DFT results

trigonal strontium zinc antimonide SrZn2Sb2 (space group P-3m1), under an applied pressure of 4 GPa by PET-MAD-S 1.6 (machine-learned potential) -> atomic volume 25.2 Å³ per atom [experiment: SrZn2Sb2 (P-3m1) at ambient pressure: volume = 27.06 Å³/atom (diffraction)]
tetragonal palladium cobalt silicide PdCoSi4 (space group P4/mmm), +1.5% equibiaxial strain in (001) by PET-OMAD-S (machine-learned potential) -> atomic volume 14.1 Å³ per atom
trigonal Se (selenium) (space group P3121), under an applied pressure of 4 GPa by CHGNet 0.3.0 (machine-learned potential) -> atomic volume 24.6 Å³ per atom [experiment: Se (P21/c) at ambient pressure: volume = 29.25 Å³/atom (150 K, diffraction)]
monoclinic PtNi2 intermetallic (space group P2/m), +1% equibiaxial strain in (001) by EAM (force field) -> atomic volume 12.0 Å³ per atom
rock-salt rubidium bromide by PBE+D3(BJ) -> atomic volume 41.0 Å³ per atom [experiment: volume = 40.65 Å³/atom (diffraction)]
NbW2Mo (space group Pm), at 6 GPa by r²SCAN -> atomic volume 16.0 Å³ per atom
trigonal Pb3SiGe4 (space group P3m1) by GGA-PBE -> atomic volume 28.6 Å³ per atom
CaPd2As2 (space group I4/mmm) by rSCAN -> atomic volume 18.9 Å³ per atom
hexagonal AlS (aluminum monosulfide) (space group P63mc) by PBE+D3(BJ) -> atomic volume 21.4 Å³ per atom
RbKCa2F6 (space group Fm-3m) by SevenNet-l3i5 (machine-learned potential) -> atomic volume 18.2 Å³ per atom
tetragonal barium palladium antimonide BaPd2Sb2 (space group P4/mmm), -1% equibiaxial strain in (001) by CHGNet 0.3.0 (machine-learned potential) -> atomic volume 26.2 Å³ per atom
La2FeCoO6 (space group P-1), +1.5% uniaxial strain along [100] by MACE-MPA-0 (machine-learned potential) -> atomic volume 12.4 Å³ per atom
trigonal zinc indium tin nitride ZnIn6SnN8 (space group P3m1) by SevenNet-0 (machine-learned potential) -> atomic volume 15.6 Å³ per atom
orthorhombic WCTe (space group Cmc21) by PBE+D3(BJ) -> atomic volume 16.5 Å³ per atom
orthorhombic barium copper fluoride BaCuF4 (space group Cmc21), +3% equibiaxial strain in (001) by GGA-PBE -> atomic volume 15.6 Å³ per atom [experiment: unstrained BaCuF4 (Cmc21): volume = 14.46 Å³/atom (diffraction)]
rhombohedral YAlO3 (yttrium orthoaluminate) (space group R32), under an applied pressure of 8 GPa by MACE-MPA-0 (machine-learned potential) -> atomic volume 11.2 Å³ per atom [experiment: YAlO3 (P63/mmc) at ambient pressure: volume = 12.34 Å³/atom (diffraction)]
rhombohedral Pb4SnS4Te (space group R3m), uniaxially strained by +4.5% along [010] by PET-OMat-S (machine-learned potential) -> atomic volume 28.5 Å³ per atom
zinc-blende mercury telluride by r²SCAN -> atomic volume 35.6 Å³ per atom [experiment: volume = 34.01 Å³/atom (diffraction)]
RuCo2PtAl4 (space group Cmmm), -1% biaxial strain in the (001) plane by DFT-LDA -> atomic volume 12.1 Å³ per atom
trigonal Co2Ni2CuPd intermetallic (space group P3m1), uniaxially strained by -1% along [0001] by EAM (force field) -> atomic volume 11.9 Å³ per atom
2H-SnS2 (space group P-3m1), +1.6% biaxial strain in the (0001) plane by PBEsol+D3 -> atomic volume 22.0 Å³ per atom
orthorhombic Ta3Nb3Pb2 intermetallic (space group Pmm2) by MACE-MPA-0 (machine-learned potential) -> atomic volume 19.1 Å³ per atom
hexagonal mercury indium gallium carbide Hg3InGa2C3 (space group P-62m) by GGA-PBEsol -> atomic volume 17.4 Å³ per atom
LaHg3 (space group Pm-3m) by GGA-PBEsol -> atomic volume 25.5 Å³ per atom